DFT results

compound; symmetry; system; functional; atomic volume [Å3/atom]; lab value
Mg2Zn3O5; No. 160; -; PET-OMat-S (machine-learned potential); 12.3; -
SnSi3C4; No. 38; -; PET-MAD-S 1.6 (machine-learned potential); 11.7; -
PbGeSiN4; I212121; -; PET-OMAD-S (machine-learned potential); 12.4; -
In; I4/mmm; -; r2SCAN+SOC; 26.3; volume 25.49 Å³/atom (diffraction)
Ge2Y2Te5; No. 164; ε_biax = -1.5% in the (0001) plane; DFT (LDA); 28.9; -
Li4NH; I41/a; +1% biaxial strain in the (100) plane; MACE-MPA-0 (machine-learned potential); 9.8; unstrained Li4NH (I41/a): volume 9.79 Å³/atom (293 K, diffraction)
CSnO4; P-3m1; at 2 GPa; SevenNet-0 (machine-learned potential); 17.8; -
Ge3Si; No. 156; -; GFN1-xTB (tight binding); 23.7; -
SrRuO3; No. 12; ε_biax = +1% in the (100) plane; MACE-MPA-0 (machine-learned potential); 13.3; unstrained SrRuO3 (Pnma): volume 12.08 Å³/atom (diffraction)
Sn5Ge3; P-43m; -; DFT-PBEsol; 30.2; -
zinc-blende CdTe; F-43m; -; DFT-PBE; 35.9; volume 34.01 Å³/atom (diffraction)
Pb3CdSe4; No. 12; ε_biax = +1.5% in the (100) plane; DFT (r2SCAN); 28.2; -
anatase (TiO2); -; -; GFN1-xTB (tight binding); 10.2; volume 11.36 Å³/atom (diffraction)
2H-WSe2; No. 194; ε_biax = +3.6% in the (0001) plane; PET-OMat-S+D3(BJ) (machine-learned potential); 21.1; unstrained WSe2 (P63/mmc): volume 20.15 Å³/atom (diffraction)
Fe3CoPdNi7; No. 25; -; EAM (force field); 11.5; -
TiCo; Pm-3m; -; MEAM (force field); 12.5; -
HfNbTi2Si4; No. 47; -; DFT-PBEsol; 15.2; -
PX-phase PbTiO3; -; ε_biax = +0.75% in the (001) plane; PET-MAD-S 1.6 (machine-learned potential); 14.8; unstrained PbTiO3 (I4/m): volume 14.65 Å³/atom (293 K, diffraction)
NiAs-type CrSb; No. 194; -; DFT (r2SCAN); 21.1; volume 19.88 Å³/atom (diffraction)
TiN; P63/mmc; -; PET-OMat-S (machine-learned potential); 11.3; TiN (Fm-3m): volume 9.51 Å³/atom (diffraction)
Ti6GaBSb; No. 174; pressure: 12 GPa; SevenNet-0 (machine-learned potential); 14.9; -
thortveitite-type In2Ge2O7; -; pressure: 10 GPa; SevenNet-l3i5 (machine-learned potential); 12.6; In2Ge2O7 (C2/m) at ambient pressure: volume 12.54 Å³/atom (diffraction)
Sc2In2GaN5; No. 160; -; DFT-PBEsol; 11.4; -
Nb2C; No. 164; +0.75% axial strain in the [11-20] direction; PET-OMAD-S (machine-learned potential); 13.8; -
TaNbN2; No. 187; -; DFT-PBE; 10.7; -
TiTaGe2Si2; No. 5; -; SevenNet-0 (machine-learned potential); 15.4; -
Lu2Eu2Ni2C5; Pmm2; -; PBE+U; 15.2; -
SrPbTi2O6; No. 121; -; MACE-MPA-0 (machine-learned potential); 12.4; -
ZrSiC2; R3m; -; PET-OMat-S (machine-learned potential); 13.5; -
SnPtTe4; P2/m; -3% biaxial strain in the (010) plane; rev-vdW-DF2; 26.8; -
Cs5SeCl3; No. 189; -; MACE-MPA-0+D3(BJ) (machine-learned potential); 55.2; -
Cs4InNbBr12; No. 166; -; DFT-PBE; 40.3; -